DFT results

Q: What does r²SCAN give for NaAgS (Cmme)?
A: The hole mass (harmonic mean over directions) is 0.788 m_e.

Task: estimate the GGA-PBEsol result for Tl2InH3F6 (C2/m).
Answer: hole mass (harmonic mean over directions) 2.619 m_e and highest zone-centre vibration of the computed cell 1475 cm⁻¹

Task: estimate the GGA-PBEsol result for ordered Zn0.5Cd0.5SiP1.5As0.5 (P1).
Answer: hole mass (harmonic mean over directions) 0.271 m_e, shear modulus (Hill average) 44.42 GPa, Young's modulus (Hill average) 113.0 GPa, highest zone-centre vibration of the computed cell 477.4 cm⁻¹, energy of mixing from Zn2Si2P3As and Cd2Si2P3As in the C2 structure 10.34 meV/atom and Poisson's ratio (Hill average) 0.272

Task: estimate the GGA-PBEsol result for Cs2HfBr4I2 (I4/mmm).
Answer: hole mass (harmonic mean over directions) 0.953 m_e, shear modulus (Hill average) 6.00 GPa, Young's modulus (Hill average) 15.16 GPa, highest zone-centre vibration of the computed cell 194.3 cm⁻¹, Poisson's ratio (Hill average) 0.263 and longitudinal speed of sound in a polycrystal 1.937 km/s

Q: What does r²SCAN give for CsRb2Br3F6 (C2/m)?
A: The hole mass (harmonic mean over directions) is 3.164 m_e, the highest zone-centre vibration of the computed cell is 455.7 cm⁻¹ and the energy of mixing from RbBrF2 and CsBrF2 in the R-3m structure is 0.536 meV/atom.

Q: What does GAM give for K2CsOBr (P4/mmm) (remark: doubtful: the gap is so narrow that the bands may be inverted)?
A: The hole mass (harmonic mean over directions) is 0.760 m_e.

Q: What does MGGAC give for MgAg2SiS4 (P-42m)?
A: The hole mass (harmonic mean over directions) is 1.184 m_e.

Task: estimate the r²SCAN result for ordered AgGe0.5Si0.5S2 (Fmm2).
Answer: hole mass (harmonic mean over directions) 0.682 m_e

Task: estimate the GGA-PBEsol result for LiCa2NSe (P4/mmm).
Answer: hole mass (harmonic mean over directions) 0.374 m_e, shear modulus (Hill average) 49.90 GPa, Young's modulus (Hill average) 118.9 GPa, elastic constant C11 150.6 GPa and elastic constant C12 31.65 GPa

Task: estimate the r²SCAN result for InAsO4 (Cmmm).
Answer: hole mass (harmonic mean over directions) 1.516 m_e

Q: What does optPBE-vdW give for Sr4SbBiO (I4mm)?
A: The hole mass (harmonic mean over directions) is 0.247 m_e.

Q: What does r²SCAN give for ScNbSe4 (C2/m)?
A: The hole mass (harmonic mean over directions) is 0.764 m_e.

Q: What does GGA-PBEsol give for Ge3SSeTe (Cm)?
A: The hole mass (harmonic mean over directions) is 0.089 m_e, the shear modulus (Hill average) is 31.83 GPa, the Young's modulus (Hill average) is 77.60 GPa, the Poisson's ratio (Hill average) is 0.219 and the longitudinal speed of sound in a polycrystal is 3.968 km/s.

Task: estimate the r2SCAN+D3(BJ) result for Ca2Ga2S5 (P-3m1).
Answer: hole mass (harmonic mean over directions) 0.742 m_e

Q: What does TASK give for ordered In0.2Ga0.2Al0.6N (Imm2) (remark: doubtful)?
A: The hole mass (harmonic mean over directions) is 0.683 m_e.

Q: What does LDA give for ordered Cs0.75Rb1.25Se (Pm)?
A: The hole mass (harmonic mean over directions) is 1.693 m_e.

Q: What does SOGGA11 give for Li2AlGaSe4 (I-4)?
A: The hole mass (harmonic mean over directions) is 0.638 m_e.

Task: estimate the GGA-PBEsol result for Be2Zn3S2Se3 (R3m).
Answer: hole mass (harmonic mean over directions) 0.347 m_e

Task: estimate the vdW-DF2 result for Pb3ZnSe4 (Amm2).
Answer: hole mass (harmonic mean over directions) 0.336 m_e

Q: What does rVV10 give for InGaTeS2 (Cmc21)?
A: The hole mass (harmonic mean over directions) is 0.539 m_e, the shear modulus (Hill average) is 18.15 GPa, the Young's modulus (Hill average) is 46.32 GPa, the highest zone-centre vibration of the computed cell is 348.1 cm⁻¹, the energy of mixing from InGaTe3 and InGaS3 in the Cmc21 structure is -0.103 meV/atom and the Poisson's ratio (Hill average) is 0.276.

Q: What does LMBJ give for PbCdZn6Se8 (P-42m)?
A: The hole mass (harmonic mean over directions) is 0.869 m_e.

Task: estimate the AM05 result for half-Heusler TiCoSb (F-43m) (+1.5% biaxial strain in the (001) plane, other dimensions held).
Answer: hole mass (harmonic mean over directions) 0.766 m_e
When unstrained TiCoSb (half-Heusler C1b, F-43m) is measured, the hole mass is 1.9 m_e (single crystal, heavy holes, ARPES).

Q: What does HLE17 give for NaLaIn2I6 (R3) (remark: doubtful)?
A: The hole mass (harmonic mean over directions) is 1.600 m_e.

Task: estimate the GGA-PBEsol result for Tl2SBr5Cl (I4mm) (remark: doubtful).
Answer: hole mass (harmonic mean over directions) 0.940 m_e

Q: What does GGA-PBEsol give for BeZn4SSe4 (R3m)?
A: The hole mass (harmonic mean over directions) is 0.290 m_e, the shear modulus (Hill average) is 32.67 GPa, the Young's modulus (Hill average) is 84.79 GPa, the elastic constant C11 is 118.5 GPa and the elastic constant C12 is 47.08 GPa.

Task: estimate the GGA-PBEsol result for CaBeSi (F-43m).
Answer: hole mass (harmonic mean over directions) 0.515 m_e

Q: What does optPBE-vdW give for Zn6TiO8 (Fm-3m)?
A: The hole mass (harmonic mean over directions) is 0.926 m_e, the shear modulus (Hill average) is 48.44 GPa, the Young's modulus (Hill average) is 130.4 GPa, the elastic constant C11 is 183.9 GPa and the elastic constant C12 is 119.2 GPa.

Task: estimate the rVV10 result for SbAs3O4F4 (P1).
Answer: hole mass (harmonic mean over directions) 1.774 m_e, shear modulus (Hill average) 10.46 GPa, Young's modulus (Hill average) 26.20 GPa, highest zone-centre vibration of the computed cell 714.0 cm⁻¹, energy of mixing from AsOF and SbOF in the P21 structure 1.903 meV/atom and Poisson's ratio (Hill average) 0.252

Q: What does r²SCAN give for MgSeO4 (Pmn21)?
A: The hole mass (harmonic mean over directions) is 2.450 m_e.

Q: What does WC give for Mg4ZnSe5 (I4/m) (remark: doubtful)?
A: The hole mass (harmonic mean over directions) is 0.581 m_e.

Q: What does MVS give for ordered MgSe0.5Te0.5 (R-3m)?
A: The hole mass (harmonic mean over directions) is 0.387 m_e.

Q: What does r2SCAN+D4 give for Cs2KOI (P4/mmm)?
A: The hole mass (harmonic mean over directions) is 1.016 m_e and the highest zone-centre vibration of the computed cell is 193.3 cm⁻¹.